Simulation summary

When AgCuI2 [P-4m2] is calculated with hybrid DFT (HSE06), the computed minimum direct band gap is 2.40 eV. We ran r2SCAN+rVV10 on NaBi5Re2O16 [P-1] and found that its formation energy per atom is -1.49 eV/atom. We ran our DFT code (PBEsol) on Si: the Si(001) surface with 2 Sn and 2 H added, structure 74e291 and found that its E − E_initial is -2.81 eV. We ran DFT (r2SCAN) on Ni2Pd2As3Te2 [R3m] and found that its cell volume per atom is 19.2 Å³/atom. When the (110) surface of Cs2GeI4 [I4/mmm] is calculated with optB86b-vdW, the surface energy γ is 0.20 J/m^2. We ran r2SCAN+rVV10 on LiSrF3 [Pm-3m] and found that its energy relative to competing phases is 28 meV atom⁻¹. When thortveitite-type Cd2V2O7 is calculated with DFT (r2SCAN), the D_calc is 4.71 g/cm3, the energy relative to competing phases is -41 meV atom⁻¹ and the E_coh per atom is 5.02 eV/atom. When marcasite-type RuAs2 [Pnnm] is calculated with DFT (r2SCAN), the D_calc is 8.24 g/cm3, the energy relative to competing phases is -139 meV atom⁻¹ and the E_coh per atom is 4.46 eV/atom. As measured, it has a density of 8.364 g/cm³ (loellingite, 298 K). We ran our DFT code (PBEsol) on GaAs: GaAs with 3 As removed, in charge state −1, structure 86b4dd and found that its E − E_initial is -0.83 eV. We ran DFT-PBEsol on AlInP2 grown cation layer first on Ga3InAs4 strained by −0.6%, with Si–Si pairs incorporated and found that its absolute value of the barrier strain is 1.02 %. When neutral V_{O} in ErBiGeO5 [Pbca] (O-rich) is calculated with DFT (r2SCAN), the energy of formation is 3.92 eV. We ran DFT (r2SCAN) on CaHfZrPd2 [I4mm] and found that its formation energy per atom is -0.60 eV/atom. We ran VASP (PBE+U) on the Be–O pair defect (host: Ga17In19N36, thickness: 6 nm) and found that its defect level above the VBM is 0.1694 eV. When the (010) surface of SmNi4Sb [Cmmm] is calculated with RPBE, the energy of carbon adsorption with the revised Perdew–Burke–Ernzerhof (RPBE) functional is 1.45 eV, the energy of oxygen adsorption with the revised Perdew–Burke–Ernzerhof (RPBE) functional is -0.41 eV and the ΔE_C* − ΔE_O* (RPBE) is 1.86 eV. When rocksalt CaSe is calculated with r2SCAN+rVV10, the cell volume per atom is 25.8 Å³/atom. We ran DFT (r2SCAN) on AcPt2Ge [Cmcm] and found that its cell volume per atom is 21.9 Å³/atom. We ran DFT (r2SCAN) on ThPd2Ge2 [I4/mmm] and found that its net magnetization is 0.00 μ_B/atom. When Ga-doped SiGe (8% Ge, [Ga] = 10^20.11 cm⁻³) grown at 800 °C is calculated with our DFT code (r2SCAN) (remark: an upper limit), the base-10 logarithm of the compensating charge per cubic centimeter is 12. We ran DFT (r2SCAN) on Na2CdS2 [Ibam] and found that its formation energy per atom is -1.07 eV/atom. When PaPt3Ge [I4mm] is calculated with DFT (r2SCAN), the net magnetization is 0.11 μ_B/atom. When Ni3S4 [Fd-3m] is calculated with DFT-PBE, the cell volume per atom is 15.1 Å³/atom. When Ni3S4 (Fd-3m) is measured, the volume is 16.05 Å³/atom (diffraction). We ran DFT-PBEsol on Mg2TiNi2 [I4mm] and found that its formation energy per atom is -0.25 eV/atom. When Ba2Ca2Ti2O7(O2) [Pc] is calculated with DFT (r2SCAN), the formation energy per atom is -3.09 eV/atom. When Zn(OH)2 [P212121] is calculated with DFT (r2SCAN), the cell volume per atom is 10.4 Å³/atom. Experiment gives it a volume of 10.65 Å³/atom (50 K, diffraction). We ran DFT (r2SCAN) on PuRh [Cmcm] and found that its net magnetization is 0.00 μ_B/atom. We ran r2SCAN+rVV10 on BaCaSe2 [R-3m] and found that its net magnetization is 0.00 μ_B/atom. We ran PBEsol interface lineup with HSE06 bulk band edges including spin-orbit coupling on NiSi2-contacted silicon with the Pt-first B-type interface at a doping level of 3×10²⁰/cm³ and found that its electron barrier height is 0.679 eV. We ran DFT (r2SCAN) on the (100) surface of defect chalcopyrite HgAl2Se4 [I-4] and found that its E_vac − E_CBM (semilocal DFT) is 4.94 eV and its E_vac − E_VBM (semilocal DFT) is 6.89 eV. We ran DFT (r2SCAN) on the (10-10) face of Ag5Au3Sn4O12 [P-62m] and found that its surface energy γ is 0.93 J/m^2. We ran hybrid DFT (HSE06) on Sr2FeH6 [Fm-3m] and found that its computed energy band gap is 3.73 eV. We ran VASP (PBEsol) on GaSe, doped with 10^16.6 cm⁻³ Cd, grown at 740 °C with anion share 1 and found that its log10 of the free hole concentration p in cm⁻³ is 16.48, its base-10 logarithm of the compensating charge per cubic centimeter is 15.91 and its supersaturation expressed as a chemical potential difference is -0.276 eV. When ZnTe co-doped with 10^20.28 cm⁻³ P and 10^20.5 cm⁻³ Be and grown at 1000 °C with an anion share of 0.4 is calculated with HSE (33% exact exchange) defect and phase energies in mass action, the supersaturation expressed as a chemical potential difference is 0.437 eV.